First-principles data

Ti-Fe-Zn compound Ti3Fe2Zn (P4/mmm), at 2.5 GPa / DFT-r2SCAN / change in volume -1.408 %
CdGa2Te4 (cadmium gallium telluride) (R-3m), on the lattice of MgGa2Te4 / r2SCAN+D3(BJ) (remark: without LO-TO splitting) / highest zone-center phonon frequency 263 cm-1; vs observed: unstrained CdGa2Te4 (I-4): highest zone-centre phonon = 234 cm⁻¹ (Raman scattering)
Mo2S3Se (Pm) / r2SCAN+rVV10 / volume 19.1 Å³/atom
Cd6Hg2Se5Te3 (P3m1) / Stillinger-Weber (force field) / bulk modulus 48 GPa